Calculated properties

[DFT (r2SCAN)] alpha-V2O5 (Pmmn): mean atomic volume = 13 Å³/atom; vs experiment: volume 12.80 Å³/atom (292 K, diffraction)
[DFT (PBEsol)] Sn2SiGe3 (P3m1): mean atomic volume = 26 Å³/atom
[ADP (force field)] alpha-Zr (P63/mmc): mean atomic volume = 23 Å³/atom; vs experiment: volume 23.28 Å³/atom (diffraction)
[DFT (PBE)] Zn7S4Se3 (R3m), R3m site ordering, fraction of unlike pairs = 43%: mean atomic volume = 22 Å³/atom